At the rev-vdW-DF2 level, AlBr₂I (C2/m) shows an average volume per atom of 29.8 Å3/atom.
According to TPSS, Cs2PdF3Br (Amm2) has a calculated electronic band gap of 1.90 eV.
According to TPSS, BaNi₃ (R3̄m) has a density of states N(E) averaged over approximately EF ± 0.2 eV of 0.902 states/eV per atom and a mean magnitude of the group velocity on the Fermi surface of 2.864 10⁵ m/s.
At the DFT-LDA level, ThSi2-type yttrium disilicide (biaxial ε∥ = -0.5%, (110) plane) shows an average volume per atom of 18.2 Å3/atom. In the lab, unstrained YSi2 (P6/mmm) shows a volume of 17.53 Å³/atom (diffraction).
According to PET-MAD-S 1.6 (machine-learned potential), ScPt₂Cd (P4/mmm) has an elastic constant C44 of 62.88 GPa, a νH of 0.353, a longitudinal sound speed in the polycrystalline material of 3.879 km s⁻¹, a speed of sound (shear waves, polycrystal) of 1.849 km s⁻¹ and a θD from elastic constants of 239.9 K.
According to B1WC, ordered Ga₀.₅In₀.₅P₀.₅As₀.₅ (Pmm2) has a calculated electronic band gap of 1.11 eV.
According to TM, TlPrS2 (R-3m) (on the lattice of KPrS2) has a spin polarisation near the Fermi level of 100 % and a maximum site-projected spin moment of 1.918 μB.
At the DFT-LDA level, VMoN₂ (P6̄m2) (remark: doubtful: it includes the strain energy of another functional's geometry) shows a heat of formation of -1.21 eV atom⁻¹.
According to DFT (PBEsol), LaSmRh₄Si₄ (Cmmm) (biaxial ε∥ = -1%, (010) plane) has a density of states N(E) averaged over approximately EF ± 0.2 eV of 1.249 states/eV per atom, a spin polarisation near the Fermi level of 65.87 % and a ⟨σ∥⟩ (tension positive) of -2.865 GPa.
According to r2SCAN meta-GGA, Zn5CdSiO8 (Immm) has a heat of formation of -1.75 eV atom⁻¹.
According to SevenNet-0 (machine-learned potential), TlVF6 (R-3) (remark: doubtful: it relaxed to a cell whose proportions differ from the given one's by over 8%) has a softest optical mode frequency at q = 0 (negative if unstable) of 15.19 cm⁻¹.
According to SevenNet-l3i5 (machine-learned potential), ordered Ba₀.₅Sr₀.₅Ge₂O₃ (Amm2) has a heat of formation of -1.87 eV atom⁻¹.
At the revM11 level, Pb₂CaB₆O₁₂ (R3̄) (biaxial ε∥ = -2.25%, (0001) plane) shows a calculated electronic band gap of 10.54 eV.
At the r2SCAN meta-GGA level, Pt₇Pd (Fm3̄m) (biaxial ε∥ = +2.25%, (001) plane) (remark: doubtful) shows a ⟨σ∥⟩ (tension positive) of 3.730 GPa.
At the PET-MAD-S 1.6 (machine-learned potential) level, Zr₂Sn (I4/mmm) shows an average volume per atom of 23.1 Å3/atom.
At the PET-OMAD-S (machine-learned potential) level, Nb₃Ru (Cmcm) (biaxial ε∥ = +1%, (001) plane) shows a strain energy of 2.547 meV per atom and a ⟨σ∥⟩ (tension positive) of 2.477 GPa.